Simulation summary

Formula & Symmetry & Method & Result & experiment \\
\hline
hexagonal BiTeCl & P6$_{3}$mc, #186 & HSE06 hybrid DFT & calculated lowest direct bandgap 1.84 eV; calculated energy gap including spin-orbit interaction 0.81 eV & band gap 0.77 eV (an absorption edge that doping may raise slightly, at 5 K, by infrared transmission, on thin flakes), band gap 0.7 eV (polar hexagonal layered, optical spectroscopy) \\
triclinic AgZnF$_{5}$ & P$\bar{1}$, #2 & r2SCAN meta-GGA & calculated lowest direct bandgap 1.06 eV & - \\
monoclinic NaGeTaO$_{5}$ & C2/c, #15 & GGA-PBE & density ρ 5.52 g/cm^3; formation energy with respect to competing phases -24 meV per atom; cohesive energy 5.85 eV atom⁻¹ & - \\
tetragonal Rb$_{7}$Mn$_{2}$F$_{11}$ & I4/mmm, #139 & r2SCAN+U & density ρ 3.93 g/cm^3; formation energy with respect to competing phases 12 meV per atom & - \\
triclinic V$_{5}$O$_{4}$(PO$_{4}$)$_{2}$ & P$\bar{1}$, #2 & r2SCAN meta-GGA & maximum local moment m$_{max}$ 1.62 μ_B; saturation magnetic polarisation J$_{s}$ 0.00 T; energy of the lowest non-ferromagnetic order relative to the ferromagnetic state -86 meV per magnetic atom & - \\
trigonal Ba$_{2}$TaIrSe$_{6}$ & P$\bar{3}$m1, #164 & r2SCAN meta-GGA & density ρ 7.01 g/cm^3; formation energy with respect to competing phases 56 meV per atom; cohesive energy 4.79 eV atom⁻¹ & - \\
cubic V$_{6}$SnSi & Pm$\bar{3}$, #200 & GGA-PBE & magnetization M 0.0 μB/atom & - \\
orthorhombic Ti$_{4}$FeB$_{6}$ & Cmmm, #65 & r2SCAN meta-GGA & calculated bandgap energy 0.0 eV & - \\